First-principles data

CdI2-type MgBr2, +1% equibiaxial strain in (0001) | HSE06@PBE | calculated smallest direct gap 5.411 eV [measured: unstrained MgBr2 (P-3m1): band gap 8.2 eV]
MoReS4, two-dimensional structure, uniaxially strained in-plane by +0.5%, normal to a shortest lattice vector | PBE | density of states within about 0.2 eV of the Fermi level 0.555 states/eV per atom | energy relative to the unstrained cell 0.190 meV/atom | uniaxial stress, positive in tension 0.433 N/m
FePtNi2 (R-3m) | PBEsol | formation energy 0.0 eV per atom
hexagonal Gd2O3 (P-3m1) | RPBE | largest spin moment on one atom 6.904 μB
CaMoO3 (Cmcm), -3% equibiaxial strain in (001) | PBEsol | longest distance from Ca to its first shell of neighbours 2.514 Å | strain normal to the (001) plane 1.371 %
TaW4 (C2/m), +2.4% biaxial strain in (001), no Poisson relaxation | PET-OMat-S (machine-learned potential) | energy relative to the unstrained cell 34.35 meV/atom | mean in-plane stress, positive in tension 13.20 GPa
MgGeO3 (C2/m), -2% equibiaxial strain in (001) | rigid-ion Morse (force field) | volume 11 Å³ per atom [measured: unstrained MgGeO3 (C2/c): volume 10.88 Å³/atom (293 K, diffraction)]
cubic perovskite LaAlO3, -1% [110] uniaxial strain | SCAN | calculated smallest direct gap 4.021 eV [measured: unstrained LaAlO3 (R-3c): band gap 5.6 eV (single crystal, optical measurement)]
SiO2 (P6222), -2.4% biaxial strain in the (10-10) plane | optB88-vdW | calculated band gap 5.7 eV [measured: unstrained SiO2 (phase not stated): band gap 9.0 eV (indirect)]
SiGe (Ama2) | PBEsol | density 3.926 g/cm³ | mean distance to the nearest neighbour 2.378 Å | lattice constant a 3.921 Å | lattice constant b 11.09 Å | lattice constant c 7.839 Å | mean distance from the Ge site to its 4 nearest neighbours 2.415 Å
Ni3Si5Sb (P3m1) | LDA | density of states within about 0.2 eV of the Fermi level 0.222 states/eV per atom
wurtzite-derived MgGeN2, +3% equibiaxial strain in (100) | r2SCAN | calculated smallest direct gap 3.149 eV [measured: MgGeN2 (Pna21): band gap 4.28 eV (film, optical transmittance)]
ScAlO3 (R3m) | MACE-MPA-0 (machine-learned potential) | bulk modulus 193 GPa [measured: ScAlO3 (orthorhombic perovskite, Pnma): bulk modulus 232 GPa (298 K)]
Sr2Co2O5 (P4/mmm), in the ferromagnetic phase | PBE | volume 13 Å³ per atom [measured: Sr2Co2O5 (Ima2): volume 13.36 Å³/atom (diffraction)]
α-Ti (P63/mmc), +1.6% biaxial strain in the (0001) plane | revTPSS | calculated band gap 0.0 eV [measured: unstrained Ti (P63/mmc): band gap 0 eV (a metal, no gap)]
NaBiNb2O6 (Fm-3m) | r2SCAN | density 6.634 g/cm³ | mean distance to the nearest neighbour 2.169 Å | lattice constant a 8.012 Å | mean distance from the Nb site to its 6 nearest neighbours 2.003 Å
SnZr2TeS2Se3, two-dimensional structure | r2SCAN | ionization potential 5.6 eV
ordered AlP0.5Sb0.5 (P3m1), at the lattice parameters of Ga2PSb | PBE+D3(BJ) | calculated band gap 0.3 eV
WS2, sheet, on the lattice of WSe2 | HSE06 | ionization potential 5.9 eV
MnSe2 (Pnma) | PBEsol | density of states within about 0.4 eV of the Fermi level 0.547 states/eV per atom | largest spin moment on one atom 2.432 μB [measured: MnSe2 (pyrite, Pa-3): ordered moment 5 μB (for Mn)]
ScCo3C (Pm-3m) | MACE-MPA-0 (machine-learned potential) | shear modulus (Hill average) 76.19 GPa | Young's modulus (Hill average) 199.5 GPa | elastic constant C11 308.3 GPa | elastic constant C12 106.7 GPa | elastic constant C44 63.10 GPa | Poisson's ratio (Hill average) 0.309
Cu2Te (C2/c) | r2SCAN (remark: doubtful: it includes the strain energy of another functional's geometry) | energy relative to the Fm-3m structure 27.88 meV/atom
ε-InSe (P-6m2) | PBE+D3(BJ) | formation energy -0.5 eV per atom [measured: InSe (R3m): formation enthalpy -118 kJ/mol (at 298 K)]
MoSeTe (P-3m1) | PBE+D3(BJ) | volume 22 Å³ per atom